DFT results

With SevenNet-0 (machine-learned potential), we obtain for HgPb$_{5}$S$_{4}$Se$_{2}$ (P$\bar{6}$m2) (remark: without LO-TO splitting) a highest phonon wavenumber at q = 0 (without LO–TO splitting) of 243 cm^-1.
Calculations on B2 PdTi (external pressure of 2.5 GPa) with r²SCAN-L yield a density of states within about 0.2 eV of the Fermi energy of 1.595 states/eV per atom and an average Fermi velocity of 3.443 10⁵ m/s.
With r²SCAN+rVV10, we obtain for AlMnCl$_{6}$ (C2/m) a magnetization M of 0.50 μB per atom.
Calculations on B4P3Bi (I-42m) with SOGGA11 (remark: doubtful) yield a direction-averaged optical dielectric constant of 12.74 and a directionally averaged long-wavelength refractive index of 3.570.
Calculations on NaAlSiS4 (I-4) (on the lattice of AgAlSiS4) with HSE06 yield a calculated energy band gap of 4.95 eV.
With PBEsol, we obtain for Al$_{3}$NiCuPt$_{3}$ (I4mm) ((100) in-plane biaxial strain of +1%) a density of states within about 0.4 eV of the Fermi energy of 0.463 states/eV per atom, an E$_{strain}$ of 1.874 meV/atom and an average in-plane normal stress (+ tensile, − compressive) of 2.640 GPa.
With LDA, we obtain for SnSTe (P2/m) a volume per atom of 26.3 Å3/atom.
With HSE06, we obtain for MoV$_{4}$Ta (Cmmm) (remark: without LO-TO splitting) a highest phonon wavenumber at q = 0 (without LO–TO splitting) of 300 cm^-1.
With GLLB-SC, we obtain for Cd5BeSSe5 (P3m1) a m$_{e}$* of 0.13 mₑ.
Calculations on GaAlCu$_{4}$ (Pmmm) with r²SCAN yield a volume per atom of 12.4 Å3/atom.
With SOGGA, we obtain for Tl$_{2}$Ni$_{2}$PtIrTi$_{2}$ (P$\bar{4}$m2) a volume per atom of 15.3 Å3/atom.
Calculations on Ni$_{2}$Mn (C2/m) (+2.25% axial strain in the [010] direction) with r²SCAN yield a d$_{max}$ from Mn to its first coordination shell of 2.585 Å.
With PBEsol, we obtain for La2NiZrO6 (R-3) (on the lattice of La2NiTiO6) a magnetization M of 0.20 μB per atom.
Calculations on B2 rhodium aluminide ((110) in-plane biaxial strain of -2%) with PET-MAD-S 1.6 (machine-learned potential) yield a volume per atom of 12.9 Å3/atom.
Calculations on Nb$_{6}$PbS$_{16}$ (Amm2) (external pressure of 1 GPa) with HSE06 yield a calculated energy band gap of 0.00 eV.
With PBEsol, we obtain for AlIn$_{6}$P$_{3}$As$_{4}$ (R3m) (external pressure of 2 GPa) a density of states within about 0.4 eV of the Fermi energy of 0.425 states/eV per atom.
With SevenNet-0 (machine-learned potential), we obtain for L12 FePt3 (Pm-3m) (+1.6% biaxial strain in the (001) plane) (remark: not the ground state) a volume per atom of 14.7 Å3/atom. In the lab, unstrained FePt3 (Pm-3m) shows a volume of 14.42 Å³/atom (diffraction).
With MEAM (force field), we obtain for CuNi (P3m1) (external pressure of 8 GPa) a volume per atom of 10.9 Å3/atom.
Calculations on CuNiZr$_{4}$ (I422) with PBEsol yield a volume per atom of 18.0 Å3/atom.
Calculations on Cu$_{3}$IrTa$_{4}$ (Pmmm) (+2.25% strain along [010], no Poisson relaxation) with optB86b-vdW yield a density of states within about 0.2 eV of the Fermi energy of 0.769 states/eV per atom.
Calculations on Cd$_{3}$STe$_{2}$ (Imm2) with PBEsol yield a volume per atom of 30.8 Å3/atom.
With optPBE-vdW, we obtain for InZnKCl$_{6}$ (P312) a ΔH$_{f}$ of -1.52 eV/atom.
Calculations on PtZr$_{2}$HfS$_{8}$ (P2/m) with SCAN+rVV10 yield a calculated E$_{g}$^dir of 1.450 eV.
With HSE06, we obtain for Sn$_{3}$Np (P4/mmm) a density of states within about 0.4 eV of the Fermi energy of 0.419 states/eV per atom and a maximum local spin moment of 3.784 μB. As measured, Sn3Np (AuCu3 type, Pm-3m) has an ordered moment of 0.3 μB (for Np, Mössbauer resonance).